{"formula": "Ag1 Cu1 Sn1", "sg": "F-43m", "xc": "DFT-r2SCAN", "remark": "without LO-TO splitting", "highest phonon wavenumber at q = 0 (without LO–TO splitting) [cm-1]": 182}
{"formula": "In1 Sb1", "case": "at 4 GPa", "expt.": "In1 Sb1 (F-43m) at ambient pressure: band gap 0.16 eV", "xc": "PBEsol0", "calculated bandgap [eV]": 1.3}